Calculated properties

r2SCAN+rVV10 run on Zr3SnC [Pm-3m] finished: area-weighted mean surface energy from the Wulff construction = 1.69 J/m2, largest {hkl} Wulff area fraction = 54 %, flatness of the equilibrium crystal shape = 1, elongation ratio of the Wulff shape = 1, sphericity (Wulff construction) = 0.94, formation energy ΔE_f for a 5 nm crystallite = -0.390 eV/atom
r²SCAN run on CuZn2GaS4 [I-42m], (102) surface finished: r2SCAN molecular adsorption energy of H2 = -0.07 eV
r2SCAN+rVV10 run on Cd6K2Sn3 [#189] finished: density = 5.94 g cm⁻³, energy above the lowest-energy combination of other phases = 32 meV/atom, cohesive energy of the solid = 1.98 eV/atom, N(E_F) = 0.37 per eV per atom
r2SCAN+rVV10 run on Ag3BiSe4 [#2] finished: theoretical direct band gap = 0.75 eV
a search for surface states (r2SCAN) run on Ba3Ga4O9 [P-1] finished: theoretical energy depth to which empty surface states extend into the bandgap = 0.03 eV, theoretical in-gap extent of occupied surface states above the bulk VBM = 0.19 eV, theoretical energy range of the band gap covered by surface states = 0.22 eV
r2SCAN+U run on fresnoite-type O8Tl2V3 finished: modulus of rigidity = 17 GPa, E = 46 GPa
r²SCAN run on Al2Ca3F2O13Si3Ti(010) slab [#9] (remark: perhaps lowered by a distortion) finished: surface formation energy = 2.23 J/m2
r2SCAN, against HSE06's band edges run on zinc-blende AlP, interstitial N atom finished: defect donor level below the conduction band edge = 1.79 eV, acceptor level above the VBM = 1.70 eV, depth of the defect's deepest level from the nearer band edge = 0.59 eV
r2SCAN+rVV10 run on ScTe3 [Cmcm] finished: ΔE_f = -0.81 eV/atom
r²SCAN run on CoFe7 [#229], neutral Co vacancy finished: change in net spin moment caused by a single vacancy = -1.07 μB
r²SCAN run on AsNb [#109] finished: atomic volume = 17.6 A^3/atom [experimental value: volume 17.39 Å³/atom (diffraction)]
r2SCAN+rVV10 run on K2Pt2Sn(001) slab [#71] finished: E_vac − E_F = 1.51 eV
a hydrogen-like model (on r2SCAN+rVV10's band mass) run on kawazulite (Bi2SeTe2), interstitial H atom (remark: a hydrogen-like estimate) finished: donor ionisation energy E_C − E_D calculated with DD-RSH-CAM = 0.00 eV, DD-RSH-CAM depth of the defect's deepest level from the nearer band edge = 0.00 eV
r2SCAN+rVV10 run on Eu(011) slab [#67] finished: surface formation energy = 0.60 J/m2
HSE run on CMg2 [#225] finished: theoretical VBM–CBM gap = 1.40 eV
HSE run on Li4PdCrO6 [C2] finished: theoretical direct band gap = 2.44 eV